[PET-MAD-S 1.6 (machine-learned potential)] Ca2BiSb2 in No. 71, biaxial ε∥ = -2.4%, (100) plane: E(ε) − E(0) = 8.119 meV/atom, average of the two in-plane principal stresses (tension taken as positive) = -1.824 GPa
[PBEsol] strontium aluminum niobate (Sr2AlNbO6) in No. 225, biaxial ε∥ = -1%, (110) plane: E(ε) − E(0) = 2.798 meV/atom, average of the two in-plane principal stresses (tension taken as positive) = -3.894 GPa
[r2SCAN+rVV10] zirconium monotelluride (ZrTe) in No. 187: DOS near EF (about ±0.4 eV) = 0.225 states/eV per atom
[r2SCAN] cobalt(II) sulfide (CoS) in No. 216: volume = 14.9 A^3/atom; vs observed: CoS (P63/mmc): volume 12.66 Å³/atom (diffraction)
[r2SCAN] TlCdRhCl6 in No. 149, biaxial ε∥ = -1%, (10-10) plane: volume = 28.2 A^3/atom
[HSE06] rubidium tellurite (Rb2TeO3) in No. 150, biaxial ε∥ = +1.5%, (0001) plane: volume = 24.1 A^3/atom; vs observed: unstrained Rb2TeO3 (C2/m): volume 22.73 Å³/atom (diffraction)
[SevenNet-l3i5 (machine-learned potential)] Zr3Ir2PdAl3 in No. 189: volume = 17.6 A^3/atom
[r2SCAN] Pt2AuZn3 in No. 123: lattice constant a = 2.854 Å, lattice constant c = 10.81 Å, ρ = 14.77 g/cm3, average nearest-neighbour interatomic distance = 2.675 Å, smallest first-neighbour distance of gold = 2.806 Å, longest Au–X distance (X = first-shell neighbor) = 2.854 Å
[HSE06] HfTiGa2Sb2 in No. 74: DOS near EF (about ±0.4 eV) = 0.601 states/eV per atom, ω_max(Γ) of the simulation cell = 229.2 cm^-1, enthalpy of mixing ΔH_mix from the P4/nmm end members TiGaSb and HfGaSb = 19.77 meV/atom
[HSE06] HfSnO4 in No. 11 (remark: doubtful: it includes the strain energy of another functional's geometry): E_f = -2.64 eV atom⁻¹
[r2SCAN] In5As3Sb2 in No. 160: ρ = 5.555 g/cm3, average nearest-neighbour interatomic distance = 2.683 Å, lattice constant a = 4.450 Å, lattice constant c = 54.52 Å, average distance from the In site to its 4 nearest neighbors = 2.727 Å
[HSEsol] MgCd3Te4 in No. 115: calculated energy band gap = 1.76 eV
[r2SCAN] GdYIr3Ga in No. 160, pressure: 8 GPa: DOS near EF (about ±0.2 eV) = 0.500 states/eV per atom, spin polarisation near the Fermi level = 2.49 %, maximum atom-resolved spin moment = 7.097 Bohr magnetons
[HSE12s] zinc-blende indium nitride: calculated direct gap Eg,dir = 0.698 eV; vs observed: band gap 0.61 eV (zincblende, direct)
[r2SCAN+D3(BJ)-ATM] Sc3Al3P2O6 in No. 12: volume = 12.6 A^3/atom
[GFN1-xTB (tight binding)] InB4P3As2 in No. 44: lowest zone-center optical phonon frequency (negative if imaginary) = -105.3 cm^-1